Simulation summary

With r²SCAN, we obtain for ZrTiO4 (space group I-4m2) a volume per atom of 12.9 A^3/atom.
Calculations on Cu2 Nb1 O6 V1 (space group R3, rhombohedral) (-4.5% uniaxial strain along [0001]) with HSE06 yield a volume per atom of 10.6 A^3/atom.
Measurements on AgIn2 (I4/mcm) find a volume of 22.17 Å³/atom (diffraction). With PBEsol, we obtain for φ-AgIn2 a volume per atom of 21.8 A^3/atom.
Calculations on Ni2 W1 (space group Cmcm, orthorhombic) (+2% biaxial strain in the (001) plane) with MACE-MPA-0 (machine-learned potential) yield a volume per atom of 12.8 A^3/atom.